{"compound": "AsAt3", "space_group": "R-3, #148", "system": "at 1.5 GPa", "method": "HSE06+D3", "lowest optical phonon at the zone centre (negative if imaginary) [cm⁻¹]": 34.67}
{"compound": "Cd5ZnSTe5", "space_group": "P3m1", "method": "DFT-PBEsol", "shear modulus (Hill average) [GPa]": 15.02, "Young's modulus (Hill average) [GPa]": 40.48, "elastic constant C11 [GPa]": 64.16, "elastic constant C12 [GPa]": 35.23, "elastic constant C13 [GPa]": 30.16}
{"compound": "Ca2HfS4 (calcium hafnium sulfide)", "space_group": "I4/mmm, #139", "method": "optPBE-vdW", "volume [Å³ per atom]": 25}
{"compound": "MnGa4 intermetallic", "space_group": "Im-3m, #229", "system": "+2% biaxial strain in the (111) plane, other dimensions held", "method": "DFT (LDA)", "density of states within about 0.4 eV of the Fermi level [states/eV per atom]": 0.366, "largest spin moment on one atom [μB]": 1.517, "experiment": "MnGa4 (Im-3m): ordered moment = 0.8 μB (for Mn, at 1.5 K, by neutron powder diffraction, on a polycrystal)"}
{"compound": "Ti2Nb4N3", "space_group": "Cm", "method": "PET-OMAD-S (machine-learned potential)", "volume [Å³ per atom]": 13}
{"compound": "Ga2Al3P3As2", "space_group": "R3m, #160", "system": "-1% biaxial strain in the (0001) plane", "method": "HSEsol", "calculated smallest direct gap [eV]": 2.271}
{"compound": "Cu2O", "space_group": "Pn-3m", "system": "-1.5% uniaxial strain along [110]", "method": "DFT-PBEsol", "calculated band gap [eV]": 0.5, "experiment": "unstrained Cu2O (Pn-3m): band gap = 2.2 eV (0 K)"}
{"compound": "SiGeO4", "space_group": "Cc, #9", "system": "+1.6% biaxial strain in the (001) plane", "method": "DFT (r2SCAN)", "lattice constant a [Å]": 5.072, "lattice constant b [Å]": 9.008, "lattice constant c [Å]": 8.383, "density [g/cm³]": 2.856, "shortest distance from Si to its first shell of neighbours [Å]": 1.619, "strain normal to the (001) plane [%]": -0.364}
{"compound": "Hf2CSi", "space_group": "Pmn21", "method": "PET-OMat-S (machine-learned potential)", "shear modulus (Hill average) [GPa]": 73.67, "Young's modulus (Hill average) [GPa]": 185.7, "Poisson's ratio (Hill average)": 0.260, "longitudinal speed of sound in a polycrystal [km/s]": 4.725, "transverse speed of sound in a polycrystal [km/s]": 2.690, "elastic Debye temperature [K]": 351.9}
{"compound": "BaLu3 intermetallic", "space_group": "P4/mmm, #123", "method": "DFT-PBEsol", "resistivity times mean free path, ρλ (mean over directions) [10⁻¹⁶ Ω m²]": 12.52, "resistivity times mean free path, ρλ (in the basal plane) [10⁻¹⁶ Ω m²]": 10.02, "resistivity times mean free path, ρλ (along c) [10⁻¹⁶ Ω m²]": 25.00, "Poisson's ratio (Hill average)": 0.250, "longitudinal speed of sound in a polycrystal [km/s]": 2.522, "transverse speed of sound in a polycrystal [km/s]": 1.456}
{"compound": "V5Ru intermetallic", "space_group": "Cmmm, #65", "system": "+1.5% biaxial strain in the (100) plane, other dimensions held", "method": "DFT (LDA)", "density of states within about 0.2 eV of the Fermi level [states/eV per atom]": 1.028}
{"compound": "GeSnSSe", "space_group": "R-3m, #166", "method": "DFT-PBEsol", "remark": "without LO-TO splitting", "highest zone-center phonon [cm⁻¹]": 233}
{"compound": "silver aluminum disulfide", "space_group": "R-3m, #166", "method": "r²SCAN+D4", "volume [Å³ per atom]": 19, "experiment": "AgAlS2 (P3m1): volume = 18.14 Å³/atom (diffraction)"}
{"compound": "Sr2AgAuCo2Si4", "space_group": "C222, #21", "method": "DFT (r2SCAN)", "remark": "without LO-TO splitting", "highest zone-center phonon [cm⁻¹]": 344}
{"compound": "Zr4NiSn intermetallic", "space_group": "I422, #97", "method": "DFT-PBEsol", "density of states within about 0.2 eV of the Fermi level [states/eV per atom]": 1.179, "shear modulus (Hill average) [GPa]": 34.69, "Young's modulus (Hill average) [GPa]": 94.97, "elastic constant C11 [GPa]": 171.4, "elastic constant C12 [GPa]": 92.53, "elastic constant C13 [GPa]": 100.8}
{"compound": "LaRuIrB2 (lanthanum ruthenium iridium boride)", "space_group": "I-4m2, #119", "system": "on the lattice of LaRuCoB2", "method": "DFT (LDA)", "density of states within about 0.2 eV of the Fermi level [states/eV per atom]": 0.498}
{"compound": "Y3InCu4O8 (yttrium indium copper oxide)", "space_group": "R-3m, #166", "method": "DFT (r2SCAN)", "mean lattice thermal conductivity at 300 K [W/(m K)]": 12.18, "lattice thermal conductivity across the c axis at 300 K [W/(m K)]": 10.88, "lattice thermal conductivity along the c axis at 300 K [W/(m K)]": 14.79, "mean lattice thermal conductivity at 300 K with a single isotope of each element [W/(m K)]": 12.32}
{"compound": "Pd2In2Sn", "space_group": "P-3m1", "method": "rSCAN", "remark": "doubtful: it includes the strain energy of another functional's geometry", "formation energy [eV per atom]": -0.5}
{"compound": "FeNi5 intermetallic", "space_group": "P-62m, #189", "method": "DFT (LDA)", "volume [Å³ per atom]": 10}
{"compound": "Mn2CuMoO6", "space_group": "R3", "method": "hybrid DFT (HSE06)", "remark": "doubtful", "largest spin moment on one atom [μB]": 4.354}
{"compound": "AgMg2Ga intermetallic", "space_group": "R3m, #160", "method": "PET-MAD-S 1.6 (machine-learned potential)", "lowest optical phonon at the zone centre (negative if imaginary) [cm⁻¹]": 63.02}
{"compound": "Cu2ZnCdV2O8", "space_group": "C2/m, #12", "system": "+3% biaxial strain in the (001) plane", "method": "PET-OMat-S (machine-learned potential)", "energy relative to the unstrained cell [meV/atom]": 10.68, "mean in-plane stress, positive in tension [GPa]": 4.515}
{"compound": "MgLaCuP2", "space_group": "P3m1", "system": "-2.4% biaxial strain in the (11-20) plane, other dimensions held", "method": "DFT (r2SCAN)", "remark": "without LO-TO splitting", "highest zone-center phonon [cm⁻¹]": 404}
{"compound": "MnFeNiGa intermetallic", "space_group": "F-43m, #216", "system": "at 2.5 GPa", "method": "WC", "density of states within about 0.2 eV of the Fermi level [states/eV per atom]": 0.619, "mean Fermi velocity [10⁵ m/s]": 1.631, "spin polarisation near the Fermi level [%]": 84.57, "largest spin moment on one atom [μB]": 2.681}
{"compound": "Zn2Cd2SeS2Te", "space_group": "Cm, #8", "method": "DFT (LDA)", "hole mass (harmonic mean over directions) [m_e]": 0.203}
{"compound": "AlGaSb2O8", "space_group": "P2, #3", "method": "DFT-PBEsol", "static dielectric constant": 13}
{"compound": "magnesium orthogermanate", "space_group": "Imma, #74", "system": "+2% uniaxial strain along [001], other dimensions held", "method": "DFT (r2SCAN)", "energy relative to the unstrained cell [meV/atom]": 2.992, "uniaxial stress, positive in tension [GPa]": 4.556}
{"compound": "silicon monotelluride", "space_group": "Cmc2_1, #36", "method": "HSE06+D3(BJ)", "volume [Å³ per atom]": 27}
{"compound": "YCd2SbO6", "space_group": "R3, #146", "method": "evGW0@r²SCAN", "calculated band gap [eV]": 3.9}
{"compound": "Sn5Ge2Si3", "space_group": "Imm2", "method": "WC", "density of states within about 0.2 eV of the Fermi level [states/eV per atom]": 0.111}
{"compound": "AgCd2InSe4 (silver cadmium indium selenide)", "space_group": "Cm, #8", "method": "hybrid DFT (HSE06)", "volume [Å³ per atom]": 29}
{"compound": "Mo2RhPt intermetallic", "space_group": "P4/mmm, #123", "method": "DFT-PBEsol", "bulk modulus [GPa]": 303}